Computed values

N12 gives ordered W0.5Mo0.5O3 (space group R3m) (under 4 GPa) an atomic volume of 13.5 A^3/atom. r2SCAN predicts that wolframite-type indium vanadate has an atomic volume of 11.0 A^3/atom. Measurements on InVO4 (Cmcm) find a volume of 13.53 Å³/atom (diffraction). r²SCAN+rVV10 gives Cu4NiCo (space group P4/mmm) an atomic volume of 11.0 A^3/atom. vdW-DF-cx gives ordered W0.5Mo0.5Se2 (space group Cm) an atomic volume of 20.2 A^3/atom. r2SCAN gives CuNb2CS2 (space group P3m1) an atomic volume of 14.7 A^3/atom. HISS+SOC predicts that Al4P3Sb (space group Pmm2) has an atomic volume of 22.2 A^3/atom. HSE06 predicts that Ga2MgSc3 (space group P4/mmm) has an atomic volume of 20.0 A^3/atom. OFR2 predicts that Bi2AuNi (space group P-3m1) has an atomic volume of 22.0 A^3/atom. PET-OMat-S+D3(BJ) (machine-learned potential) predicts that tetrafluorosilane (SiF4) (space group I-43m) (under 4 GPa) has an atomic volume of 12.8 A^3/atom. Experiment gives SiF4 (I-43m) at ambient pressure a volume of 15.83 Å³/atom (diffraction). MS-B86bl predicts that cadmoselite (cadmium selenide) (uniaxially strained by -0.75% along [11-20]) has an atomic volume of 29.4 A^3/atom. Experiment gives unstrained CdSe (P63mc) a volume of 28.05 Å³/atom (diffraction). r2SCAN gives AlPtGe (space group F-43m) an atomic volume of 17.3 A^3/atom. rigid-ion Morse (force field) gives paraelectric barium monoaluminate (uniaxially strained by -1.5% along [0001]) an atomic volume of 14.7 A^3/atom. Experimentally, unstrained BaAl2O4 (P6322) has a volume of 14.88 Å³/atom (diffraction). vdW-DF-cx gives KYSTe (space group R3m) an atomic volume of 29.6 A^3/atom. r²SCAN+rVV10 gives GaSi2HS (space group P3m1) an atomic volume of 19.2 A^3/atom. PET-MAD-S 1.6 (machine-learned potential) predicts that beta-Sn (space group I41/amd) (+1% uniaxial strain along [001]) has an atomic volume of 27.7 A^3/atom. Experiment gives unstrained Sn (I41/amd) a volume of 27.05 Å³/atom (diffraction). r²SCAN+D3(BJ)-ATM predicts that IBr3 (space group P-1) has an atomic volume of 35.4 A^3/atom.